{"formula": "GeSi3", "sg": "P3m1, trigonal", "xc": "LDA", "calculated largest eigenvalue gap in the neighborhood of the Fermi level [eV]": 0.349, "calculated occupied-unoccupied gap [eV]": 0.349}
{"formula": "InGaSSe", "case": "Te(Se) in a sheet, 1/9 substitution", "xc": "HSEsol", "calculated largest eigenvalue gap in the neighborhood of the Fermi level [eV]": 2.012, "calculated occupied-unoccupied gap [eV]": 2.012}
{"formula": "elpasolite Cs2NaYF6", "xc": "HSE06@PBE", "calculated largest eigenvalue gap in the neighborhood of the Fermi level [eV]": 9.363, "calculated occupied-unoccupied gap [eV]": 9.363}
{"formula": "zinc-blende SiGe", "sg": "F-43m", "experiment": "Si0.5Ge0.5 (alloy, amorphous): optical gap = 1.45 eV (film, hydrogenated a-Si,Ge:H, about 50 at.% Ge, glow discharge, Tauc plot)", "xc": "PBE0", "calculated largest eigenvalue gap in the neighborhood of the Fermi level [eV]": 1.935, "calculated occupied-unoccupied gap [eV]": 1.935}
{"formula": "SnGe2Si3N8", "sg": "C2, monoclinic", "xc": "r²SCAN0", "calculated largest eigenvalue gap in the neighborhood of the Fermi level [eV]": 4.934, "calculated occupied-unoccupied gap [eV]": 4.934}
{"formula": "ferroelectric LiNbO3", "experiment": "optical gap = 3.72 eV (single crystal, undoped)", "xc": "HSE06@PBE", "calculated largest eigenvalue gap in the neighborhood of the Fermi level [eV]": 5.524, "calculated occupied-unoccupied gap [eV]": 5.524}
{"formula": "SnSiO4", "sg": "Cmmm", "case": "Bi substituting for Sn, under +2% of biaxial strain in the (001) plane ({001} on the underlying tetragonal axes), 1 in 4", "xc": "r2SCAN", "calculated largest eigenvalue gap in the neighborhood of the Fermi level [eV]": 1.245, "calculated occupied-unoccupied gap [eV]": 0.000}
{"formula": "InGa2Al3N6", "sg": "Cm, monoclinic", "xc": "HSE06@PBE", "calculated largest eigenvalue gap in the neighborhood of the Fermi level [eV]": 3.374, "calculated occupied-unoccupied gap [eV]": 3.374}
{"formula": "InAlP2", "sg": "P-4m2, tetragonal", "case": "Pb(In), 1/8 substitution", "experiment": "In0.5Al0.5P (zincblende random alloy, F-43m): smallest direct gap = 2.6 eV (film, low-temperature optical absorption)", "xc": "r²SCAN+rVV10", "calculated largest eigenvalue gap in the neighborhood of the Fermi level [eV]": 0.811, "calculated occupied-unoccupied gap [eV]": 0.000}
{"formula": "calcite-type MgCO3", "case": "B(C), B doping level: 12.5%", "xc": "HSE06@PBE", "calculated largest eigenvalue gap in the neighborhood of the Fermi level [eV]": 5.802, "calculated occupied-unoccupied gap [eV]": 1.180, "M_tot per cell [μB]": 1, "maximum site-projected spin moment [μB]": 0.156}
{"formula": "Sc2InN3", "sg": "Immm, orthorhombic", "case": "C(N) (site 1 of 2), 1/15 substitution", "xc": "PBEsol", "calculated largest eigenvalue gap in the neighborhood of the Fermi level [eV]": 0.905, "calculated occupied-unoccupied gap [eV]": 0.000}
{"formula": "NaCdP", "sg": "P63mc, hexagonal", "case": "neutral P(i), periodic cell with 24 atoms", "xc": "r2SCAN", "calculated largest eigenvalue gap in the neighborhood of the Fermi level [eV]": 0.330, "calculated occupied-unoccupied gap [eV]": 0.000}
{"formula": "SrCaSi", "sg": "Pnma, orthorhombic", "case": "neutral Ca(Sr), periodic cell with 24 atoms", "xc": "HSE06@PBE", "calculated largest eigenvalue gap in the neighborhood of the Fermi level [eV]": 0.902, "calculated occupied-unoccupied gap [eV]": 0.902}
{"formula": "MgZn3O4", "sg": "P3m1, trigonal", "case": "Ag(Mg), 1/4 substitution", "experiment": "MgZn3O4 (alloy, P63mc): band gap = 3.83 eV (film, optical absorption)", "xc": "HSE06", "calculated largest eigenvalue gap in the neighborhood of the Fermi level [eV]": 1.657, "calculated occupied-unoccupied gap [eV]": 0.000, "M_tot per cell [μB]": 1, "maximum site-projected spin moment [μB]": 0.286}
{"formula": "Ge3N4", "sg": "P31c, trigonal", "case": "neutral N(i), periodic cell with 28 atoms", "xc": "HSE06", "calculated largest eigenvalue gap in the neighborhood of the Fermi level [eV]": 1.471, "calculated occupied-unoccupied gap [eV]": 1.067, "M_tot per cell [μB]": 1, "maximum site-projected spin moment [μB]": 0.556}
{"formula": "Cu2InGaO4", "sg": "Pmma, orthorhombic", "xc": "HSE06", "calculated largest eigenvalue gap in the neighborhood of the Fermi level [eV]": 1.933, "calculated occupied-unoccupied gap [eV]": 1.933}
{"formula": "CuPt-ordered GaAlAs2", "sg": "R3m", "case": "In substituting for Al, 1 in 7", "xc": "HSE06@PBE", "calculated largest eigenvalue gap in the neighborhood of the Fermi level [eV]": 1.453, "calculated occupied-unoccupied gap [eV]": 1.453}
{"formula": "Ge2BiSbTe5", "sg": "R3m, rhombohedral", "xc": "LDA", "calculated largest eigenvalue gap in the neighborhood of the Fermi level [eV]": 0.274, "calculated occupied-unoccupied gap [eV]": 0.274}
{"formula": "Bi4Sb2Te9", "case": "sheet", "xc": "r²SCAN+rVV10", "calculated largest eigenvalue gap in the neighborhood of the Fermi level [eV]": 0.969, "calculated occupied-unoccupied gap [eV]": 0.969}
{"formula": "beta-Si3N4", "case": "neutral V(Si), periodic cell with 28 atoms", "experiment": "undoped Si3N4 (amorphous): band gap = 5.0 eV (approximate value)", "xc": "optB88-vdW", "remark": "doubtful: the moment doesn't fit the electron count, so bands are partly filled on this k-mesh", "calculated largest eigenvalue gap in the neighborhood of the Fermi level [eV]": 3.684, "calculated occupied-unoccupied gap [eV]": 0.000}
{"formula": "SnC", "sg": "P63mc, hexagonal", "case": "neutral V(Sn) (site 1 of 2), periodic cell with 32 atoms", "xc": "HSE06", "remark": "doubtful: the moment doesn't fit the electron count, so bands are partly filled on this k-mesh", "calculated largest eigenvalue gap in the neighborhood of the Fermi level [eV]": 0.252, "calculated occupied-unoccupied gap [eV]": 0.000, "M_tot per cell [μB]": 1.499, "maximum site-projected spin moment [μB]": 0.396}
{"formula": "Pb2ZrTiO6", "sg": "Pmm2", "case": "Hf substituting for Zr, 1 in 4", "xc": "PBE0", "calculated largest eigenvalue gap in the neighborhood of the Fermi level [eV]": 4.128, "calculated occupied-unoccupied gap [eV]": 4.128}
{"formula": "alpha-PbO", "sg": "P4/nmm", "experiment": "band gap = 1.9 eV (tetragonal alpha-PbO, optical measurement)", "xc": "HSE06@PBE", "calculated largest eigenvalue gap in the neighborhood of the Fermi level [eV]": 2.013, "calculated occupied-unoccupied gap [eV]": 2.013}
{"formula": "hexagonal LaCl3", "case": "neutral V(La), periodic cell with 24 atoms", "experiment": "undoped LaCl3 (P63/m): optical gap = 6.53 eV (10 K, luminescence excitation spectrum)", "xc": "PBE", "calculated largest eigenvalue gap in the neighborhood of the Fermi level [eV]": 3.522, "calculated occupied-unoccupied gap [eV]": 0.000}
{"formula": "Ge5SiN8", "sg": "F-43m, cubic", "xc": "r2SCAN", "calculated largest eigenvalue gap in the neighborhood of the Fermi level [eV]": 2.470, "calculated occupied-unoccupied gap [eV]": 2.470}
{"formula": "GeSi3O8", "sg": "Cmmm, orthorhombic", "case": "neutral V(Si) (site 1 of 2), periodic cell with 24 atoms", "xc": "LDA", "remark": "doubtful: the moment doesn't fit the electron count, so bands are partly filled on this k-mesh", "calculated largest eigenvalue gap in the neighborhood of the Fermi level [eV]": 3.214, "calculated occupied-unoccupied gap [eV]": 0.000}
{"formula": "HfO2", "sg": "P42/nmc", "experiment": "HfO2 (phase not stated): band gap = 5.9 eV", "xc": "HSE06", "calculated largest eigenvalue gap in the neighborhood of the Fermi level [eV]": 6.322, "calculated occupied-unoccupied gap [eV]": 6.322}
{"formula": "ZnS", "sg": "R3m, rhombohedral", "case": "-1% biaxial strain in the (111) plane", "experiment": "unstrained ZnS (phase not stated): band gap = 3.6 eV (300 K)", "xc": "PBE", "calculated largest eigenvalue gap in the neighborhood of the Fermi level [eV]": 2.205, "calculated occupied-unoccupied gap [eV]": 2.205}
{"formula": "SnGeSeTe", "sg": "R3m, rhombohedral", "xc": "PBEsol", "calculated largest eigenvalue gap in the neighborhood of the Fermi level [eV]": 0.257, "calculated occupied-unoccupied gap [eV]": 0.257}
{"formula": "WMoSe4", "sg": "Pmmn, orthorhombic", "case": "neutral Se(Mo), periodic cell with 24 atoms", "experiment": "Mo0.5W0.5Se2 (monolayer, P63/mmc): optical gap = 1.57 eV (monolayer, 300 K, photoluminescence)", "xc": "r²SCAN+D3(BJ)", "remark": "doubtful: the moment doesn't fit the electron count, so bands are partly filled on this k-mesh", "calculated largest eigenvalue gap in the neighborhood of the Fermi level [eV]": 0.332, "calculated occupied-unoccupied gap [eV]": 0.000}
{"formula": "2H-CuInO2", "sg": "P63/mmc", "xc": "HSE06", "calculated largest eigenvalue gap in the neighborhood of the Fermi level [eV]": 1.615, "calculated occupied-unoccupied gap [eV]": 1.615}
{"formula": "AlInO3", "sg": "R3c, rhombohedral", "case": "neutral V(Al), periodic cell with 40 atoms", "xc": "PBE+D3(BJ)", "calculated largest eigenvalue gap in the neighborhood of the Fermi level [eV]": 2.195, "calculated occupied-unoccupied gap [eV]": 0.000}